{"compound": "Y₂AgF₈", "space_group": "C2/m", "method": "HSE12", "volume per atom [A^3/atom]": 14.7}
{"compound": "Ca2CoO3", "space_group": "Immm", "experiment": "Ca2CoO3 (Cm): volume 19.71 Å³/atom (diffraction)", "method": "CHGNet 0.3.0 (machine-learned potential)", "volume per atom [A^3/atom]": 12.8}
{"compound": "W₂GaC", "space_group": "P6₃/mmc", "system": "at 3 GPa", "method": "PBEsol", "volume per atom [A^3/atom]": 12.9}
{"compound": "CsRbZn₂Bi₂", "space_group": "P4mm", "method": "r²SCAN", "volume per atom [A^3/atom]": 34.9}
{"compound": "HfNb₃C₄", "space_group": "Pm-3m", "method": "rSCAN", "volume per atom [A^3/atom]": 11.6}
{"compound": "Ta₃RuCd₂", "space_group": "P4/mmm", "method": "r2SCAN+D3(BJ)", "volume per atom [A^3/atom]": 17.6}
{"compound": "primitive-mixed CuAu CZTS", "experiment": "Cu2ZnSnS4 (I-4): volume 20.02 Å³/atom (293 K, diffraction)", "method": "r²SCAN", "volume per atom [A^3/atom]": 19.8}
{"compound": "AlNO₄", "space_group": "P2₁", "method": "HSE06", "volume per atom [A^3/atom]": 11.2}